First-principles data

Task: estimate the HSE06 result for the MoIr<sub>2</sub>Co (100) surface (I4/mmm) (slab thickness = 7.6 Å).
Answer: computed energy band gap 0.00 eV

Q: What does HSE06+D3 give for Sn3GeS4Se4 (Pm)?
A: The computed energy band gap is 1.22 eV.

Task: estimate the MS1 result for CuAgB<sub>2</sub>Se<sub>4</sub> (I-4).
Answer: computed energy band gap 2.02 eV

Q: What does HSE06 give for the V<sub>4</sub>ZnC<sub>2</sub>S (11-20) surface (P-6m2) (slab thickness = 7.5 Å)?
A: The computed energy band gap is 0.00 eV.

Q: What does HSE06+D3(BJ) give for an atomically thin sheet of UB<sub>2</sub>O<sub>6</sub> (uranyl metaborate) (C2) (3-layer slab)?
A: The computed energy band gap is 4.72 eV.

Q: What does r2SCAN give for the YNiAu (001) surface (P2<sub>1</sub>/c) (slab thickness = 3.4 Å)?
A: The computed energy band gap is 0.00 eV.

Task: estimate the MS-B86bl result for Cs<sub>4</sub>AgBr<sub>3</sub> (Cmmm).
Answer: computed energy band gap 2.61 eV

Q: What does HSE12 give for Ta5W4Pt (P4/mmm)?
A: The computed energy band gap is 0.00 eV.

Q: What does HSE06 give for the (001) surface of cubic Zr2C (Fd-3m) (7.0 Å film)?
A: The computed energy band gap is 0.00 eV.

Q: What does HSE06 give for the CaNi<sub>4</sub>Sn<sub>6</sub> (001) surface (I-42m) (slab thickness = 4.7 Å)?
A: The computed energy band gap is 0.00 eV.

Q: What does HSE06 give for CoNiCu (P4/nmm)?
A: The computed energy band gap is 0.00 eV.

Q: What does B1WC give for AlSe (aluminium monoselenide) (Cm)?
A: The computed energy band gap is 1.93 eV.

Q: What does PBEsol+D3(BJ) give for CsRbK<sub>2</sub>Na<sub>4</sub>Se<sub>4</sub> (I4mm)?
A: The computed energy band gap is 1.87 eV.

Q: What does PBEsol give for Zn<sub>3</sub>CdHg<sub>2</sub>O<sub>6</sub> (Cm)?
A: The computed energy band gap is 0.23 eV.

Q: What does OFR2 give for MoAlN2 (P3m1)?
A: The computed energy band gap is 0.00 eV.

Q: What does PBEsol+SOC give for the PdNi<sub>4</sub>Cu<sub>4</sub> (100) surface (I4/mmm) (slab thickness = 7.6 Å)?
A: The computed energy band gap is 0.00 eV.

Task: estimate the HISS result for the (100) surface of Mg2CdS2Se (Cmc21) (6.2 Å film).
Answer: computed energy band gap 4.11 eV

Q: What does LDA give for the Y<sub>2</sub>ZrAs<sub>3</sub> (100) surface (I4/mmm) (slab thickness = 8.0 Å)?
A: The computed energy band gap is 0.00 eV.

Task: estimate the HSE06 result for the Fr<sub>2</sub>SnI<sub>4</sub> (100) surface (I4/mmm) (slab thickness = 6.1 Å).
Answer: computed energy band gap 2.21 eV

Q: What does r2SCAN give for the Rh<sub>3</sub>Al<sub>4</sub> (10-11) surface (R-3m) (slab thickness = 10.7 Å)?
A: The computed energy band gap is 0.00 eV.

Q: What does HSE06 give for InGaS<sub>2</sub>Se (Cm)?
A: The computed energy band gap is 1.33 eV.

Q: What does PBEsol+DMFT give for a thin (010)-oriented layer of IrNiO<sub>4</sub> (thickness ≈ 12 Å, indexed as {110} in the underlying tetragonal cell, N substituted for the outermost O)?
A: The computed energy band gap is 0.00 eV.

Task: estimate the MGGAC result for the SrRuSi<sub>3</sub> (100) surface (I4mm) (slab thickness = 8.4 Å).
Answer: computed energy band gap 0.00 eV

Q: What does HISS give for the ScHfCo<sub>2</sub> (110) surface (P4/mmm) (slab thickness = 4.4 Å)?
A: The computed energy band gap is 0.00 eV.

Q: What does r2SCAN give for the ScZrSe (110) surface (P4/nmm) (slab thickness = 10.7 Å)?
A: The computed energy band gap is 0.00 eV.

Task: estimate the HSE06 result for the PbCdSn<sub>2</sub>Te<sub>4</sub> (010) surface (C2/m) (slab thickness = 4.4 Å).
Answer: computed energy band gap 1.46 eV

Task: estimate the HSE06 result for the GaAl<sub>2</sub>N<sub>2</sub>P (11-20) surface (P3m1) (slab thickness = 5.0 Å).
Answer: computed energy band gap 1.75 eV

Task: estimate the HSE06 result for the (010) surface of La4N2O3 (C2/m) (3.7 Å film).
Answer: computed energy band gap 2.12 eV

Task: estimate the HSE06 result for the CrRu<sub>5</sub>Si<sub>4</sub> (110) surface (P4/mmm) (slab thickness = 8.2 Å) (remark: not the ground state).
Answer: computed energy band gap 0.00 eV

Task: estimate the PBEsol result for NiAu<sub>8</sub> (I4/mmm).
Answer: computed energy band gap 0.00 eV

Task: estimate the HSE06 result for the TiCoNiZn (110) surface (F-43m) (slab thickness = 10.2 Å).
Answer: computed energy band gap 0.00 eV

Task: estimate the HSE06 result for the YPd<sub>2</sub>Si<sub>2</sub> (100) surface (I4/mmm) (slab thickness = 10.2 Å).
Answer: computed energy band gap 0.00 eV
Experiment gives bulk YPd2Si2 (I4/mmm) a band gap of 0 eV (a metal, no gap).